First-principles data

Cs₂NaYCl₆ (Fm3̄m, No. 225), at a pressure of 1.5 GPa by PET-OMAD-S (machine-learned potential) -> average volume per atom 28.5 Å^3/atom [experimental value: Cs2NaYCl6 (Fm-3m) at ambient pressure: volume 30.97 Å³/atom (diffraction)]
SnSi7 (P-43m) by r2SCAN -> average volume per atom 21.7 Å^3/atom